Zr2O3Se (Pmm2) by HSE06@PBE => calculated smallest direct gap 2.892 eV
α-B (R-3m), -1.5% uniaxial strain along [1-100] by PBE0@PBE => calculated smallest direct gap 2.837 eV [experimental value: B (amorphous): smallest direct gap = 1.38 eV (film, from spectral dependence of imaginary permittivity, optical constants)]
ordered AlAs0.5P0.5 (R3m), (11-20) plane strained biaxially by +0.5% by PBE0 => calculated smallest direct gap 3.626 eV
Hf3SiO8 (Immm), under uniaxial strain of -0.8% in the [010] direction by HSE06@PBE => calculated smallest direct gap 4.613 eV
ordered Mg0.125Zn0.875O (Pm) by HSE06+D4 => calculated smallest direct gap 2.666 eV
PbZrO3 (P4mm) by HSE06@PBE => calculated smallest direct gap 3.735 eV
AlBN2 (P3m1) by HSEsol => calculated smallest direct gap 2.852 eV
NaLaHfSnO6 (I-4), under uniaxial strain of -1.6% in the [110] direction by PBE0@PBE => calculated smallest direct gap 7.034 eV
ordered W0.75Mo0.25Se1.5Te0.5 (Pmm2), under uniaxial strain of -2% in the [001] direction by DFT (LDA) => calculated smallest direct gap 0.815 eV
CsLaS2 (R-3m), shear strain of +1.5% between the [0001] and [1-100] directions by DFT-PBE => calculated smallest direct gap 2.669 eV
ordered Hf0.5Ti0.5O2 (Pmn2_1), shear strain of +3.38% between the [001] and [010] directions by TPSS => calculated smallest direct gap 3.592 eV
WSSe (P-3m1) by hybrid DFT (HSE06) => calculated smallest direct gap 2.241 eV [experimental value: WSSe (alloy, P63/mmc): optical gap = 1.77 eV (1 layer, micro-photoluminescence peak)]
HfTe2, sheet by HSEsol (remark: doubtful: the gap is so narrow that the bands may be crossed or inverted) => calculated smallest direct gap 1.062 eV
cubic LaAlO3 (Pm-3m), -1% biaxial strain in the (001) plane by DFT-PBE => calculated smallest direct gap 3.522 eV [experimental value: unstrained LaAlO3 (perovskite, R-3c): band gap = 5.6 eV]
polar orthorhombic ZrO2 by DFT-PBE => calculated smallest direct gap 4.032 eV [experimental value: ZrO2 (monoclinic, P21/c): smallest direct gap = 5.3 eV (electron energy loss spectroscopy)]
ordered Na0.5Cs0.5Cl0.5I0.5 (P4/mmm) by DFT-PBEsol => calculated smallest direct gap 3.398 eV
ZnGe2HfO5 (P3m1) by hybrid DFT (HSE06) (remark: doubtful: the step to a band edge, which was taken from another method's bands, may not hold here) => calculated smallest direct gap 1.458 eV
Tl3BiF6 (Fm-3m), at 0.5 gigapascals by DFT-PBE => calculated smallest direct gap 2.646 eV
BaCaSn2O6 (Fm-3m) by HSE06@PBE => calculated smallest direct gap 2.492 eV
CsYTi2O6 (P4/mmm) by WC => calculated smallest direct gap 1.715 eV
SrZrPd2Bi2 (R3m), under uniaxial strain of +1% in the [1-100] direction by DFT-PBE (remark: doubtful: the gap is so narrow that the bands may be crossed or inverted) => calculated smallest direct gap 0.323 eV
MgCdZn4O6 (P3m1) by DFT-PBE => calculated smallest direct gap 0.383 eV
TiO2 (P3_121), at the lattice parameters of SnO2 by DFT-PBEsol => calculated smallest direct gap 3.673 eV [experimental value: unstrained TiO2 (anatase, I41/amd): smallest direct gap = 3.5 eV]
monoclinic Ag2CO3 by DFT-PBE => calculated smallest direct gap 1.190 eV
BaI2 (Fm-3m) by GW (G0W0@PBE) => calculated smallest direct gap 5.463 eV
KSbO2 (R-3m) by PBE+D3 => calculated smallest direct gap 1.481 eV
tetragonal PbTiO3 (P4mm), +3% biaxial strain in the (110) plane, other dimensions held by DFT-PBEsol => calculated smallest direct gap 2.320 eV
Al4HfTiO10 (Amm2) by DFT (r2SCAN) => calculated smallest direct gap 3.740 eV
LiAuCl2 (P3m1) by GW (G0W0@LDA) => calculated smallest direct gap 2.880 eV
AlB3N2P2 (P3m1) by DFT (LDA) => calculated smallest direct gap 1.272 eV
AlB5As6 (P-6m2) by PBE+D4 => calculated smallest direct gap 0.524 eV
KNbSe3 (R3m) by GW (G0W0@LDA) => calculated smallest direct gap 1.315 eV